- Ag$_9$NTe$_3$ (#221): DFT-r2SCAN Hill-averaged Poisson ratio 0.429, longitudinal sound speed in the polycrystalline material 3.145 km s⁻¹, isotropic aggregate V$_S$ 1.108 km s⁻¹, Debye temperature Θ$_D$ from the average sound velocity 135.8 K
- MnSb$_2$Sr (#129): DFT-r2SCAN volume per atom 28.4 Å³/atom
- AlCa$_2$IrO$_6$ (#12): r2SCAN+rVV10 total magnetic moment per atom 0.20 μB/atom
- Ag$_3$AuCa (#107), on the lattice of CaAuCd3: DFT-r2SCAN C$_{33}$ 66.74 GPa, C$_{44}$ 13.47 GPa, Hill-averaged Poisson ratio 0.342, longitudinal sound speed in the polycrystalline material 2.636 km s⁻¹, isotropic aggregate V$_S$ 1.291 km s⁻¹, Debye temperature Θ$_D$ from the average sound velocity 149.8 K
- PtN2 (Pa-3), +1% uniaxial strain along [001]: DFT-PBEsol volume per atom 9.3 Å³/atom
- AsS$_4$Y$_6$ (#63): DFT-r2SCAN volume per atom 22.5 Å³/atom
- AlCo$_3$Sc$_2$ (#194), on the lattice of Sc2Co3In: DFT-r2SCAN DOS within ~0.4 eV of E$_F$ 0.704 states/eV per atom, spin polarization near the Fermi level -23.66 %, isotropic shear modulus μ (Hill approximation) 32.02 GPa, Hill Young's modulus E$_H$ 85.09 GPa, C$_{11}$ 190.4 GPa, C$_{12}$ 57.50 GPa
- AlIn$_5$P$_6$ (#12): DFT-PBEsol density 5.556 g/cm³, average nearest-neighbor distance 2.646 Å, cell length a 19.86 Å, b-axis length 3.798 Å, length of lattice vector c 6.609 Å, β angle of the conventional unit cell 109.4 degrees
- BiHfZr2N4 (P2/m): vdW-DF3-opt1 calculated band gap E$_g$ 0.00 eV
- AgGaS$_2$ (#156): HISS calculated direct gap E$_g$,dir 2.488 eV, directional harmonic mean hole mass ⟨1/m$_h$*⟩⁻¹ 0.518 m₀ [experiment: AgGaS2 (I-42d): band gap 2.56 eV]
- AsSSc$_4$SeTe (#10): DFT-r2SCAN (remark: doubtful) DOS within ~0.2 eV of E$_F$ 0.485 states/eV per atom
- S$_2$Se$_4$Sn$_2$Zr (#8), at 2 GPa: rev-vdW-DF2 volume per atom 23.7 Å³/atom
- Sr4Pd2Au (R-3m), R-3m order with 100% unlike pairs: DFT-PBEsol volume per atom 29.0 Å³/atom
- IrPdSr (#74): DFT-r2SCAN DOS within ~0.2 eV of E$_F$ 0.520 states/eV per atom, isotropic shear modulus μ (Hill approximation) 51.75 GPa, Hill Young's modulus E$_H$ 136.1 GPa, Hill-averaged Poisson ratio 0.315, longitudinal sound speed in the polycrystalline material 4.181 km s⁻¹, isotropic aggregate V$_S$ 2.175 km s⁻¹
- GeNi$_2$Si (#11), +2% biaxial strain in the (001) plane: WC calculated band gap E$_g$ 0.00 eV
- B$_2$BaBe$_2$F$_2$O$_6$Zn (#147), at 2 GPa: DFT-PBEsol electron effective mass 0.61 m₀
- Y5ScSb6 (C2/m), +1.5% biaxial strain in the (001) plane: HLE17 DOS within ~0.4 eV of E$_F$ 0.126 states/eV per atom
- CoGe$_4$Ni$_4$Ru$_2$ (#156): PET-OMat-S (machine-learned potential) isotropic shear modulus μ (Hill approximation) 40.11 GPa, Hill Young's modulus E$_H$ 111.9 GPa, C$_{11}$ 255.7 GPa, C$_{12}$ 172.0 GPa, C$_{13}$ 125.7 GPa, C$_{33}$ 241.0 GPa
- CY$_2$ electride (#166), -0.75% biaxial strain in the (10-10) plane: BEEF-vdW calculated band gap E$_g$ 0.00 eV [experiment: unstrained CY2 (R-3m): band gap 0 eV (metallic, no gap)]
- low quartz (O$_2$Si): DFT (LDA) (remark: doubtful: it includes the strain energy of another functional's geometry) E − E(P6222) -11.46 meV/atom
- CuPTe3 (P4_2/mnm, no. 136), -2.25% biaxial strain parallel to (001): DFT-PBEsol calculated band gap E$_g$ 0.00 eV
- Sr2Ag2CoO2Se2 (I4/mmm): DFT-PBEsol density 6.755 g/cm³, average nearest-neighbor distance 2.462 Å, cell length a 3.966 Å, length of lattice vector c 20.00 Å, average distance from the Ag site to its 8 nearest neighbors 2.778 Å [experiment: a = 4.102, c = 19.427 Å (298 K, powder neutron diffraction)]
- FeMoP$_2$Sr (#119): PET-OMat-S (machine-learned potential) E$_f$ -0.68 eV/atom
- MgSe$_6$Zn$_5$ (#146): MACE-MPA-0 (machine-learned potential) isotropic shear modulus μ (Hill approximation) 22.75 GPa, Hill Young's modulus E$_H$ 59.89 GPa, C$_{11}$ 88.27 GPa, C$_{12}$ 43.81 GPa, C$_{13}$ 32.23 GPa, C$_{33}$ 95.94 GPa